compound; symmetry; case; expt.; method; remark; result
half-Heusler TiNiGe; F-43m; -; -; PW91; -; mean electron effective mass 0.86 m_e
Pd2CuPb; P-6m2; at 4 GPa; -; DFT (PBEsol); -; volume 16.5 Å³/atom
AlVC₂; #156; +1% uniaxial strain along [0001]; -; DFT (PBEsol); -; net magnetic moment 0.02 μB/atom
wurtzite AlN; P63mc; -0.8% uniaxial strain along [0001]; AlN (F-43m): highest zone-centre phonon = 646 cm⁻¹ (film, infrared spectroscopic ellipsometry); DFT-LDA; without LO-TO splitting; highest zone-center phonon frequency 736 cm-1
HfMoN₂; #123; -; -; revTPSS; -; volume 10.8 Å³/atom
Cd₂ZnS₂Se; #44; -2.4% biaxial strain in the (010) plane; -; DFT (PBE); -; "longest distance from Se to its first shell of neighbours 2.632 Å; strain normal to the (010) plane 2.229 %"
CdZn₅Se₆; #156; -; -; PBE+D3; -; volume 23.5 Å³/atom
BiSbPI; #156; -; -; PBE+D3(BJ); -; calculated band gap 0.00 eV
CuGaW₂O₈; #3; -1% uniaxial strain along [100]; -; DFT (PBE); -; calculated band gap 0.54 eV
Ga₂AlN₃; #156; P3m1 order with 33% unlike pairs; Ga2AlN3 (alloy, P63mc): band gap = 4.09 eV (film, photoluminescence peak); PBE+D3(BJ); -; calculated smallest direct gap 2.474 eV
Co2Pd3Si10; I4/mmm; -; -; r²SCAN+rVV10; -; density of states within about 0.4 eV of the Fermi level 0.237 states/eV per atom
HfZrSn₂S₈; #6; +2% biaxial strain in the (001) plane; -; r²SCAN+D3(BJ); -; mean electron effective mass 0.86 m_e